When Se_In in pyrochlore indium disilicate (site fraction 1/8) is calculated with r2SCAN+D3(BJ)-ATM (remark: doubtful: the cell isn't fully relaxed), the computed widest gap near the Fermi level is 1.230 eV and the computed gap between filled and empty levels is 1.182 eV.
We ran HISS on V_Zn⁰ in Rb2Zn2OS2 [C2/m] (calculated in a cell of 28 atoms) and found that its computed widest gap near the Fermi level is 1.910 eV, its computed gap between filled and empty levels is 0.796 eV, its net spin moment of the cell is 2 μB and its largest spin moment on one atom is 0.806 μB.
When Cd_V in Ca3VN3 (calcium vanadium nitride) [Cmcm] (site fraction 1/4) is calculated with HSE06, the computed widest gap near the Fermi level is 0.754 eV, the computed gap between filled and empty levels is 0.754 eV, the net spin moment of the cell is 1 μB and the largest spin moment on one atom is 0.437 μB.
We ran HSE06 on V_S⁰ in MnC2N2S2 [P-1] (calculated in a cell of 28 atoms) and found that its computed widest gap near the Fermi level is 3.616 eV, its computed gap between filled and empty levels is 3.616 eV, its net spin moment of the cell is 0.000 μB and its largest spin moment on one atom is 4.054 μB. As measured, undoped MnC2N2S2 (C2/m) has a band gap of 4.2 eV (powder, diffuse reflectance).
When HgZn3S4 (mercury zinc sulfide) [P-43m] is calculated with HSE06, the computed widest gap near the Fermi level is 2.369 eV and the computed gap between filled and empty levels is 2.369 eV.
When N_As in Ga4PAs2Sb [P-4m2] (site fraction 1/8) is calculated with HSE06, the computed widest gap near the Fermi level is 0.482 eV and the computed gap between filled and empty levels is 0.482 eV.
When V_I⁰ in ZrCl2I2 [P2/c] (calculated in a cell of 30 atoms) is calculated with HSEsol (remark: doubtful), the computed widest gap near the Fermi level is 1.473 eV.
We ran r2SCAN+D4 on S_i⁰ in Cd2Zn4S3Se3 [P3m1] (calculated in a cell of 48 atoms) and found that its computed widest gap near the Fermi level is 1.242 eV and its computed gap between filled and empty levels is 1.242 eV.
We ran DD-RSH-CAM on Sr4OCl6 (strontium oxychloride) [P6_3mc] and found that its computed widest gap near the Fermi level is 8.053 eV and its computed gap between filled and empty levels is 8.053 eV.
We ran HSE06 on Zr_i⁰ in Zr2N2O [I4/mmm] (calculated in a cell of 25 atoms) (remark: doubtful: the moment doesn't fit the electron count, so bands are partly filled on this k-mesh) and found that its computed widest gap near the Fermi level is 1.695 eV, its computed gap between filled and empty levels is 0.000 eV, its net spin moment of the cell is 1.5 μB and its largest spin moment on one atom is 0.470 μB.
When Ga_Te in SrTeO3 (strontium tellurite) [P2_1/c] (site fraction 1/8) is calculated with HSE06, the computed widest gap near the Fermi level is 2.874 eV, the computed gap between filled and empty levels is 1.846 eV, the net spin moment of the cell is 1 μB and the largest spin moment on one atom is 0.236 μB.
We ran MS0 on Re_Sc in wolframite-type scandium tantalate (site fraction 1/4) and found that its computed widest gap near the Fermi level is 2.156 eV and its computed gap between filled and empty levels is 0.183 eV.